Simulation summary

When the (001) surface of Ni$_5$Ga$_2$Al (#65) (no spin) is calculated with r2SCAN, the surface energy per unit area is 2.10 J m-2. When Fe4CoGa4 (I4/mmm) is calculated with r2SCAN, the surface energy weighted by Wulff facet area fractions is 1.25 J m-2, the flatness of the Wulff polyhedron is 1, the elongation of the crystal's equilibrium form is 1.14, the ECS sphericity is 0.92 and the formation energy at a particle size of 5 nm is 0.089 eV atom⁻¹. We ran r²SCAN+rVV10 on hexagonal ZnSe and found that its volume is 22.5 Å^3/atom. As measured, it has a volume of 22.39 Å³/atom (diffraction). We ran r²SCAN+U on the (100) surface of orthorhombic WO$_2$ and found that its surface energy per unit area is 1.70 J m-2. When Cs$_4$Li$_3$AlAs$_2$Te$_2$ (#49) is calculated with r²SCAN+rVV10, the volume is 31.4 Å^3/atom. We ran r2SCAN on Ca2HfRh4Al (I4/mmm) and found that its volume is 17.3 Å^3/atom. When InMo$_3$Te$_3$ (#176) is calculated with r2SCAN, the computed band-gap energy is 0.00 eV. In the lab, InMo3Te3 (P63/m) shows a band gap of 0 eV (a metal, no gap). When CaMnSiO5 (C2/c) is calculated with B3LYP, the maximum on-site magnetic moment is 2.43 μ_B, the μ$_{0M}$ is 0.00 T and the energy of the lowest non-ferromagnetic order relative to the ferromagnetic state is -35 meV per magnetic atom. We ran r2SCAN on Hf$_7$SnV$_8$W$_4$O$_{48}$ (#1) and found that its mass density is 4.63 g/cm3, its formation energy with respect to competing phases is 11 meV/atom and its crystal binding energy relative to isolated atoms is 6.56 eV atom⁻¹. When TaNiPd2 (I4/mmm) is calculated with r2SCAN, the total magnetic moment per atom is 0.00 μB per atom. We ran LDA on K$_2$BaO$_2$ (#164) and found that its volume is 19.6 Å^3/atom. We ran r2SCAN on Nd$_7$ThRu$_8$O$_{24}$ (#6) (remark: 4f moments left out; the magnetic order is undecided) and found that its maximum on-site magnetic moment is 0.56 μ_B, its μ$_{0M}$ is 0.17 T, its abs((N_↑ − N_↓)/(N_↑ + N_↓)) at E$_F$ is 100 % and its energy of the lowest non-ferromagnetic order relative to the ferromagnetic state is 2 meV per magnetic atom. When OsW23N48 (C222) is calculated with r²SCANh (remark: the magnetic order is undecided), the total magnetic moment per atom is 0.02 μB per atom. We ran r2SCAN on Yb6Nb13C18 (R-3m) and found that its maximum on-site magnetic moment is 0.57 μ_B, its μ$_{0M}$ is 0.00 T and its abs((N_↑ − N_↓)/(N_↑ + N_↓)) at E$_F$ is 0.00 %. When the (011) surface of CaLa$_3$Hf$_2$Ru$_2$O$_{12}$ (#1) is calculated with r2SCAN, the surface energy per unit area is 1.36 J m-2. When the (100) surface of NaAgSnTe2 (Pnma) is calculated with r²SCAN+rVV10, the surface energy per unit area is 0.30 J m-2.